Calculated properties

* RbH [R3m]: MS1 theoretical minimum direct band gap 3.708 eV [measured: RbH (Fm-3m): optical gap = 4.91 eV (at an unstated temperature, by optical transmission)]
* marcasite-type OsSb2: DFT-HSE06 theoretical minimum direct band gap 1.407 eV
* CsNaTe [P4/nmm]: DFT-PBEsol maximum zone-centre vibrational frequency of the computational cell 179.0 cm-1
* Cu2AgSbSe4 [I-42m]: DFT-r2SCAN crystallographic density D_x 5.780 g/cm3, average nearest-neighbour interatomic distance 2.459 Å, a-axis length 5.849 Å, c 11.30 Å, average nearest-neighbor distance at the 4-coordinate Sb site 2.576 Å
* Al3Nb4 [P6/mmm]: DFT-HSE06 formation energy from the elements -0.35 eV/atom
* ZnMnSr2O2Se2 [Cm]: DFT-r2SCAN formation energy from the elements -2.06 eV/atom
* Mo3TaW2 [P4mm]: PET-OMat-S (machine-learned potential) (remark: without LO-TO splitting) highest Γ-point phonon frequency 259 cm-1
* RbRhS2 [R-3m]: DFT-PBEsol K_0 72 GPa
* ScKO2 [P63/mmc]: DFT-PBEsol theoretical minimum direct band gap 4.229 eV
* Au2PtBa3P3 [R32]: DFT-HSE06 (remark: without LO-TO splitting) highest Γ-point phonon frequency 303 cm-1
* A15 V3Ge [Pm-3n]: r²SCAN+D3(BJ) cell volume per atom 13.0 Å3/atom [measured: volume = 13.65 Å³/atom (diffraction)]
* Mn2GeSiAs4 [I-4]: DFT-HSE06 (remark: not the ground state) magnetization M 1.25 μB per atom